Calculated properties

Calculations on delta-Pd2Al3 (uniaxially strained by -2% along [1-100]) with r²SCAN yield a volume of 15.8 Å³ per atom. Calculations on LiLu2NbO6 (P21/c) with GGA-PBEsol yield a volume of 11.4 Å³ per atom. With HSE06+D3(BJ), we obtain for TaNbTe4 (R3m) a volume of 23.9 Å³ per atom. With GGA-PBEsol, we obtain for dicalcium ruthenate (Ca2RuO4) (I4/mmm) a volume of 12.3 Å³ per atom. As measured, Ca2RuO4 (Pbca) has a volume of 12.69 Å³/atom (diffraction). With GGA-PBEsol, we obtain for NiAg2Cu4 (R3m) a volume of 12.9 Å³ per atom. With GGA-PBEsol, we obtain for dicobalt trisulfide (Co2S3) (R-3c) a volume of 13.5 Å³ per atom. Calculations on Pb2Bi2S5 (P-3m1) (P-3m1 order with 29% unlike pairs) with rev-vdW-DF2 yield a volume of 26.2 Å³ per atom. With HSE, we obtain for Pd3Ag6Sn2Bi (P3m1) a volume of 18.6 Å³ per atom. Calculations on Zn2In2GaGe (P1) with r²SCAN yield a volume of 19.9 Å³ per atom. With HISS, we obtain for α-molybdenum diboride (P6/mmm) (uniaxially strained by +1% along [1-100]) a volume of 8.5 Å³ per atom. Experiment gives unstrained MoB2 (P6/mmm) a volume of 8.14 Å³/atom (diffraction). With r²SCAN, we obtain for InAl2B2As5 (C2) (Cm chemical order, 53% hetero-pairs) a volume of 19.8 Å³ per atom. With GGA-PBEsol, we obtain for PtPdSn4 (P4/mmm) a volume of 22.3 Å³ per atom. Calculations on Ge6Si5C3 (Cm) (uniaxially strained by -1% along [001]) with SevenNet-0 (machine-learned potential) (remark: doubtful: it relaxed to a cell whose proportions differ from the given one's by over 8%) yield a volume of 16.6 Å³ per atom. With optPBE-vdW, we obtain for Np2Rh2In (P4/mbm) a volume of 21.2 Å³ per atom. Calculations on Ta3V4 (I4/mmm) with r²SCAN yield a volume of 15.4 Å³ per atom. Calculations on CaPbSn2Te4 (Imma) (Imma order with 62% unlike pairs) with GGA-PBEsol yield a volume of 32.1 Å³ per atom. With r²SCAN+rVV10, we obtain for PoSe2 (R-3m) (uniaxially strained by +1% along [1-100]) a volume of 29.6 Å³ per atom. With r²SCAN, we obtain for lead(II) telluride (PbTe) (P63/mmc) (starting from the wurtzite structure) a volume of 43.1 Å³ per atom. Experiment gives PbTe (Fm-3m) a volume of 29.18 Å³/atom (diffraction). With rev-vdW-DF2, we obtain for hafnium(IV) telluride (HfTe2) (P63mc) a volume of 30.4 Å³ per atom. Calculations on MgCdSc3Ag (I4/mmm) (-2% (110) biaxial strain) with HSE yield a volume of 21.3 Å³ per atom. With GGA-PBEsol, we obtain for Ag4TeSe5 (I4/m) a volume of 20.9 Å³ per atom. Calculations on Mg2Ge5ZnO8 (P4mm) with r²SCAN+rVV10 yield a volume of 13.6 Å³ per atom. With r²SCAN, we obtain for PdIr3GeSi3 (R3) a volume of 13.8 Å³ per atom. With HSE12s+SOC, we obtain for Sr4Au3Sb (I4/mmm) (-2% (001) biaxial strain) a volume of 28.8 Å³ per atom.